Simulation summary

We ran DFT (PBE) on orthorhombic WMo₃N₂ in Imm2 (biaxial ε_∥ = +1.6%, (100) plane) and found that its unit cell dimension a is 4.180 Å, its lattice constant b is 4.308 Å, its unit-cell parameter c is 8.367 Å, its D_calc is 11.01 g/cm3, its ⟨d_NN⟩ is 2.126 Å and its d_min(N–first shell) is 2.109 Å.

We ran WC on orthorhombic CuAl₃ in Cmmm and found that its volume per atom is 15 Å³/atom.

We ran DFT (PBEsol) on tetragonal Zr₂GeSiO₈ in I-4 (biaxial ε_∥ = +3%, (110) plane) and found that its calculated lowest direct bandgap is 3.868 eV.

We ran r2SCAN+rVV10 on tetragonal MgCdPb₂O₄ in I4mm (biaxial ε_∥ = +1.6%, (001) plane) and found that its volume per atom is 18 Å³/atom.

We ran DFT (PBE) on rhombohedral Ni₂H in R-3m (magnetic moments reversed on every other (0001) plane) and found that its highest spin magnetic moment among all atomic sites is 0.000 μ_B and its energy with respect to the ferromagnetically initialized state is 2.77 meV per Ni atom.

When Sr2HfTiO6 in P4/mmm is calculated with PET-OMAD-S (machine-learned potential), the volume per atom is 13 Å³/atom.

When tetragonal Hg₃SSe₂ in I-4m2 (in the Cd₃SSe₂ lattice) is calculated with DFT (PBEsol) (remark: without LO-TO splitting), the highest phonon wavenumber at q = 0 (without LO–TO splitting) is 241 cm⁻¹.

When Hf3Ti2N5 in R-3m (+1% uniaxial strain along [0001]) is calculated with DFT (PBE), the electronic density of states near the Fermi level (within about 0.2 eV) is 0.363 states/eV per atom, the E_strain is 1.101 meV/atom and the uniaxial stress σ (positive in tension) is 3.400 GPa.

When cubic germanium monotelluride is calculated with PET-OMat-S (machine-learned potential), the volume per atom is 27 Å³/atom. When it is measured, the volume is 27.27 Å³/atom (diffraction).

We ran optB88-vdW on trigonal WMoS₂Se₂ in P3m1 and found that its calculated lowest direct bandgap is 1.007 eV. Measurements on WMoS2Se2 (alloy, P63/mmc) find an optical gap of 1.74 eV (nanostructure, UV-Vis absorbance).

When orthorhombic CdZnS₂ in Ima2 is calculated with Stillinger-Weber (force field), the energy per atom referenced to the P-4m2 atomic arrangement is 4.357 meV/atom.

When 3R-tungsten disulphide in R3m (biaxial ε_∥ = -2.25%, (0001) plane) is calculated with PET-OMat-S+D3(BJ) (machine-learned potential), the volume per atom is 17 Å³/atom. Experimentally, unstrained WS2 (R3m) has a volume of 17.74 Å³/atom (diffraction).

We ran DFT (PBEsol) on monoclinic GeSi₂N₄ in P2₁/m (+3% biaxial strain parallel to (001), zero out-of-plane strain) and found that its directionally averaged hole effective mass (harmonic mean) is 1.084 m_0 and its mean in-plane stress σ_∥ (positive = tensile) is 13.99 GPa.

When SnGe3Se4 in Pm is calculated with rev-vdW-DF2, the d_min(Sn–first shell) is 2.791 Å and the maximum first-shell bond length around tin is 2.804 Å.

When rhombohedral ZrSn₃Se₈ in R-3m is calculated with PET-OMat-S (machine-learned potential), the lowest zone-centre optic mode frequency (negative when imaginary) is 30.74 cm⁻¹.

When NiCu3 in C2/m (+1.5% biaxial strain in the (001) plane) is calculated with DFT (PBE), the calculated band gap E_g is 0.0 eV. Experimentally, unstrained Cu0.75Ni0.25 (alloy, Fm-3m) has a band gap of 0 eV (metallic, no gap).

When a sheet of WMoTe4 is calculated with DFT (PBE), the directionally averaged hole effective mass (harmonic mean) is 0.535 m_0.

When orthorhombic Co₂NiRh₂CuAl₆ in Pmm2 is calculated with DFT (PBE) (remark: doubtful: it includes the strain energy of another functional's geometry), the ΔE_f is -0.7 eV atom⁻¹.

We ran DFT (PBEsol) on hexagonal Zr₆FeTe₂ in P-62m (uniaxially strained by +3% along [1-100]) and found that its electronic density of states near the Fermi level (within about 0.2 eV) is 0.776 states/eV per atom and its E_strain is 8.619 meV/atom.

We ran DFT (PBEsol) on Al3PAs2 in Imm2 (on the lattice of Ga3PAs2) and found that its ⟨d_NN⟩ is 2.390 Å and its ⟨d⟩ from the Al site to its 4 NNs is 2.418 Å.

When monoclinic Ni₄Sn₃Si in Pm is calculated with MACE-MPA-0 (machine-learned potential), the isotropic shear modulus μ (Hill approximation) is 33.59 GPa, the VRH Young's modulus is 90.45 GPa, the VRH Poisson's ratio is 0.346, the longitudinal acoustic velocity (polycrystalline average) is 4.186 km s⁻¹, the polycrystalline shear wave velocity is 2.029 km s⁻¹ and the θ_D^el is 270.8 K.

We ran MACE-MPA-0+D3(BJ) (machine-learned potential) on cubic cobalt antimony sulfide (CoSbS) in P2₁3 (biaxial ε_∥ = -2.4%, (001) plane) (remark: without LO-TO splitting) and found that its highest phonon wavenumber at q = 0 (without LO–TO splitting) is 361 cm⁻¹.

We ran BLYP+U on infinite-layer CaCoO₂ in P4/mmm (uniaxially strained by +0.8% along [100]) (remark: doubtful: it includes the strain energy of another functional's geometry) and found that its E_strain is -1.609 meV/atom.

When tetragonal PZT 50/50 (Pb₂ZrTiO₆) in I4/m is calculated with DFT (PBEsol), the directionally averaged hole effective mass (harmonic mean) is 0.655 m_0.